DFT results

[HSEsol] normal spinel magnesium aluminum oxide, lead substitutional on magnesium (Pb_Mg), site fraction 1/8: theoretical maximum gap around the Fermi energy = 4.187 eV, theoretical HOMO-LUMO gap = 4.187 eV
[HSE06] epsilon-indium monoselenide, chlorine substitutional on selenium (Cl_Se) (site 1 of 2), site fraction 1/16 (remark: doubtful): theoretical maximum gap around the Fermi energy = 0.862 eV, net spin magnetic moment per cell = 0.000 Bohr magnetons, maximum site-projected spin moment = 0.000 Bohr magnetons [experimental value: undoped InSe (P-6m2): band gap 1.31 eV (4 K, near-band-edge photoluminescence peak)]
[TASK] monoclinic wolframite scandium niobate, selenium substitutional on oxygen (Se_O) (next to 1 Nb and 2 Sc), site fraction 1/16: theoretical maximum gap around the Fermi energy = 3.029 eV, theoretical HOMO-LUMO gap = 3.029 eV [experimental value: ScNbO4 (P2/c): optical gap 4.8 eV (from a fit with excitons, not a Tauc plot, at room temperature, by diffuse reflectance, on a powder)]
[HSE06] Cu3PSe4 (space group Pmn21): theoretical maximum gap around the Fermi energy = 1.071 eV, theoretical HOMO-LUMO gap = 1.071 eV [experimental value: band gap 1.35 eV (optical band gap)]